DFT results

GGA-PBEsol run on hexagonal lanthanum bromide, -1.2% (0001) biaxial strain finished: lowest optical phonon at the zone centre (negative if imaginary) = 73.58 cm⁻¹, mean electronic relative permittivity = 4.693, long-wavelength refractive index (mean over directions) = 2.166, birefringence (extraordinary less ordinary index) = 0.100 [lab value: LaBr3 (P63/m): refractive index 2.05 (Ce-doped)]
r2SCAN+D4 run on Sb2Te3 (R-3m), +2% biaxial strain in the (0001) plane finished: volume = 33.5 Å³/atom [lab value: unstrained Sb2Te3 (R-3m): volume 31.24 Å³/atom (diffraction)]
PET-MAD-S 1.6 (machine-learned potential) run on beta-silicon carbide, -1% (001) biaxial strain finished: energy relative to the unstrained cell = 2.579 meV/atom, mean in-plane stress, positive in tension = -4.049 GPa
r²SCAN run on Cs1 Na1 Te1 (P4/nmm, #129) finished: volume = 44.1 Å³/atom